## Nb2Ni3CdSn3 in C222
DFT-r2SCAN results
volume: 18 Å³ per atom

## Be₂Gd₂O₅ in Cc
DFT-PBE results
volume: 11 Å³ per atom

## Cr₂TiC₂Cl₂ in P3̄m1
r²SCAN+rVV10 results
volume: 14 Å³ per atom

## AgYBaTe₃ in Cmcm
HSEsol results
volume: 31 Å³ per atom
experimental value: volume = 31.42 Å³/atom (diffraction)

## Mg₃Li₂GeSi in R3m
DFT-HSE06 results
volume: 18 Å³ per atom

## ZrSnS3 in Pnma
r²SCAN+rVV10 results
volume: 24 Å³ per atom
experimental value: volume = 23.63 Å³/atom (295 K, diffraction)

## Cu₂BaS₂ in P3̄m1
r²SCAN+rVV10 results
volume: 20 Å³ per atom
experimental value: Cu2BaS2 (Pnma): volume = 19.67 Å³/atom (diffraction)

## Zr2Ni2In in P4/mbm
DFT-r2SCAN results
volume: 17 Å³ per atom

## Re₂Lu₅O₁₂ in C2/m
DFT-PBEsol results
volume: 12 Å³ per atom

## NpNi in Fd-3m
DFT-r2SCAN results
volume: 15 Å³ per atom

## Rb2SiAs2 in Ibam
DFT-PBE results
volume: 33 Å³ per atom

## Bi2O3 in Cmc21
optB86b-vdW results
volume: 18 Å³ per atom
experimental value: Bi2O3 (P-421c): volume = 16.88 Å³/atom (diffraction)

## Ni₂Co₂B in Ibam
DFT-r2SCAN results
volume: 10 Å³ per atom

## barium oxide (BaO) in P6₃/mmc
DFT-r2SCAN results
volume: 25 Å³ per atom

## Fe₂CsSe₃ in Cmcm
r²SCAN+rVV10 results
volume: 27 Å³ per atom

## VRuPt in I41/amd
DFT-r2SCAN results
volume: 14 Å³ per atom

## TiAl2 in P63/mmc
DFT-r2SCAN results
volume: 16 Å³ per atom
experimental value: TiAl2 (Cmmm): volume = 16.09 Å³/atom (diffraction)

## Tl4(OCN)Cl3 in R3m
DFT-r2SCAN results
volume: 28 Å³ per atom

## strontium nickelate (SrNiO₃) in Pnma
r²SCAN+U results
volume: 12 Å³ per atom

## Ga2S3 in C2/m
DFT-r2SCAN results
volume: 19 Å³ per atom
experimental value: Ga2S3 (Cc): volume = 21.34 Å³/atom (294 K, diffraction)

## Zn₂BO₃Br in R3̄c
DFT-r2SCAN results
volume: 19 Å³ per atom

## NaBa3N in P63/mmc
DFT-PBE results
volume: 43 Å³ per atom

## lead metastannate (PbSnO₃) in P3̄1m
DFT-r2SCAN results
volume: 24 Å³ per atom
experimental value: PbSnO3 (Fd-3m): volume = 15.39 Å³/atom (diffraction)

## MoMgBa₂O₆ in R3̄m
DFT-r2SCAN results
volume: 14 Å³ per atom